[r2SCAN meta-GGA] GeBi2S2Te2 (Pmm2): average volume per atom = 31.1 Å³/atom
[DFT (PBEsol)] LiNbRuSi (F4̄3m, No. 216): average volume per atom = 13.4 Å³/atom
[DFT (PBEsol)] Cd₂Si₂PAs₃ (P1, No. 1): average volume per atom = 23.0 Å³/atom
[r2SCAN+D3(BJ)] C₂CdN₂ (P4₂/mnm, No. 136): average volume per atom = 18.8 Å³/atom
[DFT (PBEsol)] W₆CoMn₂Ni₃ (P4mm, No. 99): average volume per atom = 13.1 Å³/atom
[optB86b-vdW] BeSe₂ (Pnnm, No. 58), 4 GPa: average volume per atom = 16.9 Å³/atom
[PET-MAD-S 1.6 (machine-learned potential)] CaTi₂O₄ (Cmcm, No. 63), +0.5% (001) biaxial strain: average volume per atom = 10.8 Å³/atom; vs experiment: unstrained CaTi2O4 (Cmcm): volume 10.87 Å³/atom (diffraction)
[PET-OMat-S (machine-learned potential)] B2 NiAl (Pm-3m): average volume per atom = 12.0 Å³/atom; vs experiment: volume 11.96 Å³/atom (diffraction)
[PET-OMAD-S (machine-learned potential)] IrGe (P6₃mc, No. 186): average volume per atom = 20.4 Å³/atom; vs experiment: IrGe (Pnma): volume 15.37 Å³/atom (diffraction)
[PET-OMAD-S (machine-learned potential)] Sc₂MoO₆ (I4̄2m, No. 121): average volume per atom = 12.0 Å³/atom
[EAM (force field)] Au2Pb5 (R-3m): average volume per atom = 30.0 Å³/atom
[r2SCAN meta-GGA] Mg₂Zn₂SSe₂Te (Amm2, No. 38): average volume per atom = 25.1 Å³/atom
[r2SCAN meta-GGA] CoPdHf3Si4 (Cm): average volume per atom = 15.5 Å³/atom
[vdW-DF3-opt1] Sr₆Pt₂Au (P3̄1m, No. 162): average volume per atom = 37.2 Å³/atom
[MACE-MPA-0+D3(BJ) (machine-learned potential)] InAl₃N₄ (Pm, No. 6), +1% (001) biaxial strain: average volume per atom = 11.8 Å³/atom
[DFT (PBEsol)] NaVS2 (R3m) (remark: not the ground state): average volume per atom = 17.6 Å³/atom; vs experiment: volume 16.98 Å³/atom (diffraction)
[r2SCAN meta-GGA] H₄MnO₂Cl₂ (C2/m, No. 12) (remark: not the ground state): average volume per atom = 12.8 Å³/atom; vs experiment: volume 13.22 Å³/atom (diffraction)
[PET-OMat-S (machine-learned potential)] La₃FeIn (Pm3̄m, No. 221): average volume per atom = 29.8 Å³/atom
[r2SCAN+D3(BJ)] C₅H₄N₂O₂ (P2₁/m, No. 11), under uniaxial strain of -1% in the [010] direction: average volume per atom = 9.4 Å³/atom; vs experiment: unstrained C5H4N2O2 (P21/m): volume 10.17 Å³/atom (293 K, diffraction)
[r2SCAN meta-GGA] NbNiAs (P6̄2m, No. 189): average volume per atom = 14.2 Å³/atom
[r2SCAN meta-GGA] CdGeN2 (R-3m): average volume per atom = 16.4 Å³/atom
[DFT (PBEsol)] RuCo4Ni5 (P3m1): average volume per atom = 10.8 Å³/atom
[r2SCAN meta-GGA] Sr2Nb2O7 (Cmc21), -0.8% uniaxial strain along [001]: average volume per atom = 13.9 Å³/atom; vs experiment: unstrained Sr2Nb2O7 (Cmc21): volume 13.58 Å³/atom (diffraction)
[HSE06+D3] ScSF (Pmmn, No. 59): average volume per atom = 18.8 Å³/atom